| Formula | Symmetry | Case | lab value | Theory | Remark | Result |
|---|---|---|---|---|---|---|
| SnSi5C6 | P3m1 | at 15 GPa | - | PBEsol | - | volume 10.5 Å³/atom |
| alpha-GaPO4 | - | (0001)-plane biaxial strain: -1.2% | unstrained GaPO4 (P3121): band gap = 7.1 eV | HSE06@PBE | - | calculated band gap 6.35 eV |
| Bi2Te2Se | - | ultrathin sheet, ε_biax = +2.4% in plane | - | PBE0@PBE | - | calculated smallest direct gap 2.135 eV |
| monoclinic Mo3WS5Se3 | Pm | +3% uniaxial deformation along [010] | - | PBE+D3(BJ) | without LO-TO splitting | top optical phonon 433 cm-1 |
| tetragonal NiPtMn2 | P4/mmm | - | - | PBEsol | not the ground state | volume 13.1 Å³/atom |
| rhombohedral ZrGeN2 | R-3m | - | - | PBEsol | - | volume 12.7 Å³/atom |
| hexagonal CuMgO2 | P-6m2 | (0001)-plane biaxial strain: -1% | - | PBEsol | - | density of states within about 0.2 eV of the Fermi level 0.449 states/eV per atom; mean Fermi velocity 3.003 10⁵ m/s; energy relative to the unstrained cell 2.066 meV/atom |
| antifluorite Na2Se | Fm-3m | +1% uniaxial strain along [001] | unstrained Na2Se (C1, Fm-3m): density = 2.625 g/cm³ | PBE | - | density 2.583 g/cm³; mean distance to the nearest neighbour 2.966 Å; shortest distance from Se to its first shell of neighbours 2.966 Å; longest distance from Se to its first shell of neighbours 2.966 Å; mean transverse strain -0.241 % |
| MgSnO2 | I4mm | - | - | PBE+D3(BJ) | - | shear modulus (Hill average) 21.91 GPa; Young's modulus (Hill average) 59.34 GPa; elastic constant C11 109.1 GPa; elastic constant C12 103.1 GPa; elastic constant C13 32.17 GPa |
| SnSi5Ge5C | Cm | - | - | PBEsol | - | energy of formation 0.12 eV/atom |
| orthorhombic GaTlIn2Te4 | I222 | (100)-plane biaxial strain: -2.4% | - | PET-OMat-S (machine-learned potential) | - | energy relative to the unstrained cell 4.242 meV/atom; mean in-plane stress, positive in tension -0.910 GPa |
| YB6 | Pm-3m | +1.5% biaxial strain in the (111) plane | - | PBEsol | - | volume 9.8 Å³/atom |
| orthorhombic SnZrPb2O6 | Amm2 | (001)-plane biaxial strain: +1% | - | PBE | - | mean electron mass 0.33 m_e |
| tetragonal ordered Rb0.6Na0.4Br | I4/mmm | (001)-plane biaxial strain: +1.5% | - | HSE06 | - | calculated band gap 4.92 eV |
| orthorhombic CoCrBr4 | Cmmm | external pressure of 2 GPa | - | PBEsol | - | longest distance from Co to its first shell of neighbours 2.522 Å; change in volume -3.782 % |
| orthorhombic Al3Ga2AsSb4 | Imm2 | - | - | PBE | - | volume 28.8 Å³/atom |